Computed values

[optB86b-vdW] defect chalcopyrite Ga2HgSe4: cell volume per atom = 25.9 A^3/atom
[HSE06 hybrid DFT] α-B3LaO6: cell volume per atom = 10.6 A^3/atom; vs experiment: volume 10.53 Å³/atom (diffraction)
[optB86b-vdW] tetragonal BrF2IPb2 (space group P4/nmm): cell volume per atom = 24.4 A^3/atom
[r²SCAN+U] orthorhombic Ca2MoO4 (space group Pbca): cell volume per atom = 13.2 A^3/atom
[HSE06 hybrid DFT] monoclinic Cu2SSiTe3Zn (space group Cm): cell volume per atom = 24.5 A^3/atom
[r2SCAN meta-GGA] monoclinic Co6Fe (space group C2/m): cell volume per atom = 11.1 A^3/atom
[r2SCAN meta-GGA] rhombohedral Au6SnZn8 (space group R-3): cell volume per atom = 17.9 A^3/atom
[r2SCAN meta-GGA] Er4SiTe3 (space group Cmmm): cell volume per atom = 27.4 A^3/atom
[r²SCANh] monoclinic Ga3LuNb12O36 (space group Cm): cell volume per atom = 12.2 A^3/atom
[HSE06 hybrid DFT] triclinic AgIr2O24Sr7Ti6 (space group P1): cell volume per atom = 11.8 A^3/atom
[r²SCAN+rVV10] AsIn: cell volume per atom = 28.1 A^3/atom; vs experiment: volume 27.79 Å³/atom (diffraction)
[r2SCAN meta-GGA] monoclinic In2PbS4 (space group C2/m): cell volume per atom = 25.1 A^3/atom; vs experiment: In2PbS4 (Pnma): volume 22.13 Å³/atom (diffraction)
[r2SCAN meta-GGA] Rh3B (space group Pnma): cell volume per atom = 11.9 A^3/atom
[r2SCAN meta-GGA] HfZr4C4 (space group C2/m): cell volume per atom = 14.4 A^3/atom
[r2SCAN meta-GGA] FeNi5Al2 (space group Pbam): cell volume per atom = 11.2 A^3/atom
[r²SCAN+rVV10] monoclinic Bi4S5Te (space group Cm): cell volume per atom = 27.9 A^3/atom
[r2SCAN meta-GGA] Ba2Lu2O5 (space group Pbam): cell volume per atom = 17.1 A^3/atom
[r2SCAN meta-GGA] Sc3AlO (space group Pm-3m): cell volume per atom = 16.7 A^3/atom
[r²SCAN+rVV10] tetragonal HgMgSe2 (space group I-42d): cell volume per atom = 27.4 A^3/atom
[r2SCAN meta-GGA] cubic Al2OTi3 (space group P4_132): cell volume per atom = 13.6 A^3/atom
[r2SCAN meta-GGA] trigonal Al2Cu3Ti (space group P-3m1): cell volume per atom = 13.4 A^3/atom
[r2SCAN meta-GGA] Chevrel phase InMo6Se8 (space group R-3): cell volume per atom = 21.7 A^3/atom
[r2SCAN meta-GGA] orthorhombic PbRhSr (space group Pnma): cell volume per atom = 24.9 A^3/atom
[r²SCANh] BiGa7Nb8O32 (space group P1), no spin: cell volume per atom = 12.7 A^3/atom